Simulation summary

CuCd2InS4 (I-42m, no. 121), (102) facet by r2SCAN+rVV10 → surface energy per unit area 0.6 J/m2
sudburyite (PdSb), (11-20) facet by r2SCAN+rVV10 → WF 4.8 eV
V7Ge (Pm-3), (100) surface by r2SCAN → surface energy per unit area 2.6 J/m2
KTiIO6 (P312) by HSE06 → computed electronic band gap 3.8 eV
Ge2As2Se5 (P-3m1) by optB86b-vdW → V/N 23 Å³/atom
SrSiTeO6 (P312, no. 149) by r2SCAN → V/N 13 Å³/atom
Al4B6O15 (R3) by r2SCAN+rVV10 → bulk modulus 114 GPa
Li2CdSnTe4 (I-4) by r2SCAN+rVV10 → crystallographic density Dx 4.80 g/cm^3, energy relative to the most stable decomposition products 2 meV atom⁻¹, crystal binding energy relative to isolated atoms 2.90 eV atom⁻¹
Na2CuF4 (P21/c, no. 14), start: r²SCAN by spin-polarised G₀W₀@r2SCAN → energy of the lowest unoccupied d state above the CBM (G0W0 from r2SCAN) 0.00 eV
ZnP2 (C2/c, no. 15) by r2SCAN+rVV10 → net spin moment 0.0 μ_B/atom
Cd2ZnSe3 (Cc, no. 9) by HSE06 → computed electronic band gap 1.8 eV; vs observed: Cd2ZnSe3 (alloy, P63mc): band gap 1.99 eV (295 K, photoluminescence)
BeZnSi2As4 (I-4, no. 82), Lu_Si defect by a hydrogen-like model (on r2SCAN's band mass) (remark: a hydrogen-like estimate) → acceptor level above the VBM 0.05 eV, energy separation between the deepest defect level and the nearest band edge 0.05 eV
S2O5F2 (P-421c) by r2SCAN+rVV10 → V/N 14 Å³/atom; vs observed: volume 14.55 Å³/atom (diffraction)
Sr2GeO4 (Pna21), interstitial Ni by the study of a defect (r2SCAN, against HSE06's band edges) → E_f(defect) at EF = (EV + EC)/2 for the most favorable chemical potentials 1.78 eV, interstitial formation energy at mid-gap (elemental reference) 1.78 eV
β-LuAlB4 by r2SCAN → bulk modulus 188 GPa
Ta4C5 (I4/m, no. 87), (001) facet by r2SCAN → surface energy per unit area 1.6 J/m2
BiInO3 (Pna21), (110) surface by band alignment (HSE06, as a correction to r2SCAN) (remark: about 0.7 eV more on a face of like energy; a learned potential puts a cut that couldn't be used 0.13 J/m² lower) → Ev(GaAs) − Ev at the HSE06 level 0.83 eV
Sc4Co3Pt (Pmmm, no. 47) by r2SCAN → V/N 16 Å³/atom
Sc4HfN5 (Immm, no. 71), Ne_i defect by r2SCAN → single-atom neon binding energy in the host -6.62 eV, ΔV on adding one Ne atom 13.5 Å³, total magnetic moment of the cell with one extra Ne atom relative to the pristine cell 0.00 μ_B
Y3Au (Pnma, no. 62) by r2SCAN → crystallographic density Dx 6.62 g/cm^3, energy relative to the most stable decomposition products 23 meV atom⁻¹, crystal binding energy relative to isolated atoms 4.45 eV atom⁻¹, N(EF) 0.95 per eV per atom
Nd3GeTe2 (Fddd) by r2SCAN+rVV10 → bulk modulus 63 GPa
Bi2CoO6 (P321, no. 150) by r2SCAN → elongation of the equilibrium morphology 1, Wulff shape flatness 1.183, proportion of the equilibrium particle surface occupied by the dominant facet type 42 %, Wulff-averaged surface energy 0.76 J/m2, formation energy ΔEf for a 5 nm crystallite -1.009 eV atom⁻¹, sphericity Ψ of the equilibrium particle shape 0.95
FeCoSi2 (P21, no. 4) by PBEsol → V/N 11 Å³/atom
Sr2Pt(OH)8 (P21/c, no. 14) by HSE06 → computed electronic band gap 4.7 eV